Task: estimate the DFT (LDA) result for Ge1 Pb2 Se3 (P-3m1, #164).
Answer: lowest optical-branch frequency at the BZ center (negative for an imaginary mode) -32.49 1/cm

Task: estimate the revPBE result for wurtzite CuCl (P6_3mc, #186) (ε_[1-100] = +1.6%, uniaxial).
Answer: lowest optical-branch frequency at the BZ center (negative for an imaginary mode) 31.55 1/cm

Task: estimate the EAM (force field) result for Co1 Ta2 (Fm-3m, #225).
Answer: lowest optical-branch frequency at the BZ center (negative for an imaginary mode) 130.3 1/cm

Task: estimate the DFT (r2SCAN) result for ordered Al0.5Ga0.5N (P4/mmm, #123) (ε_[110] = +1%, uniaxial).
Answer: lowest optical-branch frequency at the BZ center (negative for an imaginary mode) 219.3 1/cm and one-third of the trace of the high-frequency dielectric tensor 5.926
When Al0.5Ga0.5N (alloy, P63mc) is measured, the electronic permittivity is 4.4 (film, in the basal plane, infrared ellipsometry).

Q: What does PET-OMat-S (machine-learned potential) give for Nb3 P4 V1 (Pmm2, #25)?
A: The lowest optical-branch frequency at the BZ center (negative for an imaginary mode) is 149.3 1/cm.

Q: What does PET-OMAD-S (machine-learned potential) give for ε-FeSi (P213) (at 12 GPa)?
A: The lowest optical-branch frequency at the BZ center (negative for an imaginary mode) is 213.2 1/cm.

Q: What does PET-OMat-S (machine-learned potential) give for Ba2LaSbO6 (R-3) (-1% biaxial strain in the (0001) plane)?
A: The lowest optical-branch frequency at the BZ center (negative for an imaginary mode) is -40.15 1/cm.

Q: What does rigid-ion Morse (force field) give for ordered Sn0.25Ge0.25Si0.5O2 (R3m, #160)?
A: The lowest optical-branch frequency at the BZ center (negative for an imaginary mode) is -125.6 1/cm.

Task: estimate the DFT (LDA) result for ordered InAs0.5P0.5 (P-4m2, #115) (+2.4% (001) biaxial strain).
Answer: lowest optical-branch frequency at the BZ center (negative for an imaginary mode) 59.87 1/cm

Task: estimate the PET-MAD-S 1.6 (machine-learned potential) result for Hg1 Pb1 S2 (R-3m, #166).
Answer: lowest optical-branch frequency at the BZ center (negative for an imaginary mode) 51.59 1/cm

Task: estimate the Stillinger-Weber (force field) result for ordered Cd0.5Zn0.5Se0.5Te0.5 (R3m, #160) (+1.5% axial strain along [1-100] at fixed cross-section).
Answer: lowest optical-branch frequency at the BZ center (negative for an imaginary mode) 68.51 1/cm

Q: What does EAM (force field) give for CoAg3 (R-3m)?
A: The lowest optical-branch frequency at the BZ center (negative for an imaginary mode) is 57.78 1/cm.

Task: estimate the DFT-PBE result for Al2 Ga3 In1 N3 P3 (P31m, #157).
Answer: lowest optical-branch frequency at the BZ center (negative for an imaginary mode) 87.45 1/cm

Q: What does AM05 give for wurtzite CdSe (P63mc)?
A: The lowest optical-branch frequency at the BZ center (negative for an imaginary mode) is 33.68 1/cm.

Q: What does PET-OMat-S (machine-learned potential) give for Co4 Fe1 Ni3 (P3m1, #156)?
A: The lowest optical-branch frequency at the BZ center (negative for an imaginary mode) is 54.15 1/cm.

Task: estimate the MACE-MPA-0 (machine-learned potential) result for Ni1 Sb1 Sn8 (C222, #21).
Answer: lowest optical-branch frequency at the BZ center (negative for an imaginary mode) 29.52 1/cm

Q: What does SevenNet-0 (machine-learned potential) give for Ca1 F1 N1 Sr1 (R3m, #160)?
A: The lowest optical-branch frequency at the BZ center (negative for an imaginary mode) is 116.5 1/cm.

Task: estimate the PET-OMat-S (machine-learned potential) result for Al2 Cu3 Ir3 (R-3m, #166).
Answer: lowest optical-branch frequency at the BZ center (negative for an imaginary mode) -46.48 1/cm

Q: What does MACE-MPA-0+D3(BJ) (machine-learned potential) give for C1 O8 Si3 (P3m1, #156)?
A: The lowest optical-branch frequency at the BZ center (negative for an imaginary mode) is -210.5 1/cm.

Task: estimate the DFT-PBEsol result for YPtBi (F-43m) (-0.8% uniaxial strain along [001]).
Answer: lowest optical-branch frequency at the BZ center (negative for an imaginary mode) 116.7 1/cm

Q: What does MACE-MPA-0 (machine-learned potential) give for cuprite (Cu2O)?
A: The lowest optical-branch frequency at the BZ center (negative for an imaginary mode) is 56.97 1/cm.

Task: estimate the DFT (r2SCAN) result for AgAl3 (P-6m2).
Answer: lowest optical-branch frequency at the BZ center (negative for an imaginary mode) 83.44 1/cm

Task: estimate the MACE-MPA-0 (machine-learned potential) result for Gd1 Se1 Te1 Tl1 (R3m, #160).
Answer: lowest optical-branch frequency at the BZ center (negative for an imaginary mode) 37.00 1/cm

Q: What does MACE-MPA-0 (machine-learned potential) give for BaPbHf2O6 (P4/mmm) (-1.5% biaxial strain in the (001) plane)?
A: The lowest optical-branch frequency at the BZ center (negative for an imaginary mode) is -74.07 1/cm.

Q: What does DFT-PBEsol give for Al4 Cu1 Ru1 (Cmmm, #65)?
A: The lowest optical-branch frequency at the BZ center (negative for an imaginary mode) is -62.18 1/cm.

Task: estimate the DFT-PBEsol result for Si11 Sn1 (P-4m2, #115) ((001) biaxial strain, ε_∥ = +3%, ε_⊥ = 0).
Answer: lowest optical-branch frequency at the BZ center (negative for an imaginary mode) 66.86 1/cm

Task: estimate the PBE+D3(BJ) result for Mo2S3Se (P3m1) (+2.4% shear strain between [11-20] and [0001]).
Answer: lowest optical-branch frequency at the BZ center (negative for an imaginary mode) 32.74 1/cm

Q: What does DFT (LDA) give for 2H-Si0.5Ge0.5 (+2.4% (11-20) biaxial strain)?
A: The lowest optical-branch frequency at the BZ center (negative for an imaginary mode) is 73.11 1/cm.

Task: estimate the DFT-PBEsol result for ilmenite-type ZnTiO3 (R-3, #148).
Answer: lowest optical-branch frequency at the BZ center (negative for an imaginary mode) 138.1 1/cm, one-third of the trace of the high-frequency dielectric tensor 5.900, static refractive index n(0) averaged over directions 2.429 and Δn (n_e − n_o) -0.239

Task: estimate the DFT-PBEsol result for wurtzite HgSe.
Answer: lowest optical-branch frequency at the BZ center (negative for an imaginary mode) 20.29 1/cm

Task: estimate the MACE-MPA-0 (machine-learned potential) result for ordered CdS0.5Se0.5 (P3m1, #156) (-1.5% (11-20) biaxial strain).
Answer: lowest optical-branch frequency at the BZ center (negative for an imaginary mode) 35.90 1/cm

Q: What does DFT-PBEsol give for CsGeI3 (R3m) (-1% biaxial strain in the (11-20) plane)?
A: The lowest optical-branch frequency at the BZ center (negative for an imaginary mode) is 25.68 1/cm.